DFT results

## rhombohedral Na3Zn4InF12 (space group R3)
r2SCAN+rVV10 results
mean atomic volume: 12.1 Å3/atom

## rhombohedral Sn4Se3S (space group R-3m)
r2SCAN+rVV10 results
mean atomic volume: 28.1 Å3/atom

## tetragonal AgCuZnSiS4 (space group I-4)
HSE06 results
mean atomic volume: 19.6 Å3/atom

## tetragonal LaRuGaN (space group P4/nmm)
PBEsol results
mean atomic volume: 16.7 Å3/atom

## tetragonal AuAl3As2Te2 (space group P-4m2)
r2SCAN+rVV10 results
mean atomic volume: 26.1 Å3/atom

## hexagonal Hf2In3B2 (space group P-6m2)
r2SCAN results
mean atomic volume: 18.1 Å3/atom

## monoclinic Lu5TaN6 (space group C2/m)
r2SCAN results
mean atomic volume: 12.6 Å3/atom

## tetragonal Mn3Co4Si (space group I4/mmm)
r2SCAN results
mean atomic volume: 11.2 Å3/atom

## monoclinic MnCo5Pt4 (space group C2)
r2SCAN results
mean atomic volume: 13.2 Å3/atom

## hexagonal MgGa2N2 (space group P63/mmc)
r2SCAN results
mean atomic volume: 11.6 Å3/atom

## monoclinic Ti2Nb4N3Cl4F2 (space group C2/m)
r2SCAN+D4 results
mean atomic volume: 15.7 Å3/atom

## hexagonal CaCuSb (space group P63/mmc)
r2SCAN results
mean atomic volume: 23.4 Å3/atom
experimental value: volume = 23.29 Å³/atom (diffraction)

## tetragonal scheelite BiVO4
r2SCAN+rVV10 results
mean atomic volume: 12.6 Å3/atom
experimental value: BiVO4 (Pbcn): volume = 13.44 Å³/atom (diffraction)

## tetragonal Hf8Si8PS7 (space group P4mm)
r2SCAN results
mean atomic volume: 16.6 Å3/atom

## orthorhombic Ca2ScAlO5 (space group Pnma)
r2SCAN results
mean atomic volume: 12.7 Å3/atom

## monoclinic Co4AsP3 (space group P21/m)
r2SCAN results
mean atomic volume: 11.8 Å3/atom